Computed values

| formula | symmetry | case | method | remark | calculated band gap [eV] | measured |
|---|---|---|---|---|---|---|
| strontium barium zirconium oxide (SrBaZr2O6) | P4/mmm, no. 123 | - | HSE06@PBE | - | 5.13 | - |
| FeB-type BTi | - | +3.38% shear strain between [001] and [010] | DFT-PBEsol | - | 0.00 | unstrained BTi (Pnma): band gap 0 eV (a metal, no gap) |
| Ge4SSe3 | P-1, no. 2 | - | HSE06@PBE | doubtful: the k-points may have missed a band edge, or a crossing of bands | 1.46 | GeS0.25Se0.75 (alloy, Pnma): band gap 1.27 eV (nanostructure, diffuse reflectance) |
| zinc bismuth fluoride (ZnBiF6) | R-3, no. 148 | - | DFT-PBEsol | - | 0.00 | - |